Calculated properties

Compound	Symmetry	System	Functional	Remark	Result	observed
Co3PtPdNi7	Fmmm	-	PET-OMat-S (machine-learned potential)	-	formation energy 0.00 eV per atom	-
C12H16CdN2Se8	C2/m, No. 12	-	TM	-	computed band gap 0.98 eV	-
alpha-Bi2O5Se	-	+3.6% [001]/[100] shear strain	r2SCAN+D3(BJ)	-	computed smallest direct gap 3.422 eV	-
ZrSnS2Se2	-	sheet, -0.5% biaxial strain in its plane	r2SCAN	-	mean distance to the nearest neighbour 2.598 Å; height between the outermost atoms 3.213 Å; shortest distance from S to its first shell of neighbours 2.534 Å; longest distance from S to its first shell of neighbours 2.685 Å	-
HfNb2Pd15Si3	Cmmm	+0.8% uniaxial strain along [010]	HSE06	-	density of states within about 0.4 eV of the Fermi level 0.454 states/eV per atom	-
Fe5GeV4	P4/mmm, No. 123	-	LDA	-	density of states within about 0.2 eV of the Fermi level 1.298 states/eV per atom; spin polarisation near the Fermi level 61.39 %; largest spin moment on one atom 0.986 μB	-
AuI5Na4	R-3m, No. 166	-	HSE06	-	density 4.684 g/cm³; mean distance to the nearest neighbour 3.181 Å; lattice constant a 4.532 Å; lattice constant c 55.21 Å; mean distance from the Au site to its 6 nearest neighbours 3.072 Å	-
AgAs2K5	R-3m, No. 166	lattice fixed to that of Rb5AgAs2	PBEsol	-	mean distance to the nearest neighbour 3.162 Å; mean distance from the K site to its first shell of neighbours 3.781 Å	-
Cl6HgMnNa2	R3, No. 146	-	PET-OMat-S (machine-learned potential)	-	volume 24.8 Å³ per atom	-
Mo2S2SeTe	-	sheet, +2.4% biaxial strain in its plane	LDA	doubtful	electron affinity 4.70 eV	-
CH4	I-43m	at 1.5 GPa	non-SCC DFTB+LJ (tight binding)	-	computed band gap 19.91 eV	-
NbO7Y3	Cmcm, No. 63	+0.8% equibiaxial strain in (001)	r2SCAN	-	volume 13.2 Å³ per atom	-
hexagonal Re2U	-	[0001] axis strained uniaxially by +2%	MACE-MPA-0 (machine-learned potential)	-	volume 18.2 Å³ per atom	unstrained Re2U (P63/mmc): volume = 18.24 Å³/atom (diffraction)
C6H5BrN2	P-1, No. 2	at 4 GPa	HSE06+D3	doubtful	hole mass (harmonic mean over directions) 5.123 m_e	-
CsF6I	R-3m, No. 166	-	MN12-L	doubtful	mean electron effective mass 1.81 electron masses	-
S2TaTe2W	P3m1, No. 156	-2.4% equibiaxial strain in (0001)	rev-vdW-DF2	-	volume 21.1 Å³ per atom	-
Ba2PbTe3	P-3m1, No. 164	-	LDA	-	elastic Debye temperature 179.2 K	-
BaBiLaO6Sr	Cm, No. 8	-	HSE06	-	computed smallest direct gap 3.821 eV; median energy of the optical transitions 9.477 eV	-
Al2GaN4Sc	I-4m2, No. 119	-	MACE-MPA-0 (machine-learned potential)	without LO-TO splitting	highest zone-center phonon frequency 591 cm⁻¹	-
As2In3La	P-3m1, No. 164	-	WC	-	reflectance at 589 nm 63.20 %; refractive index at 589 nm 2.382; extinction coefficient at 589 nm 3.802; refractive index at 193 nm 0.649; extinction coefficient at 193 nm 2.169	-
Ag5Pd4	Immm, No. 71	+1.5% equibiaxial strain in (100)	r2SCAN	-	longest distance from Ag to its first shell of neighbours 2.942 Å; strain normal to the (100) plane -1.315 %	-
As2BaO8V	C2/m, No. 12	at 15 GPa	r2SCAN-L	-	computed band gap 0.34 eV	-
AlB2N3	P63/m, No. 176	-	G0W0+BSE	-	refractive index at 589 nm with excitons 2.143	-
Ba5Bi2OSe	P4/mmm, No. 123	-	r2SCAN	-	onset of strong absorption (10 per μm) 1.724 eV; reflectance at 589 nm 31.16 %; refractive index at 589 nm 3.195; extinction coefficient at 589 nm 0.983; refractive index at 193 nm 1.260; extinction coefficient at 193 nm 1.724	-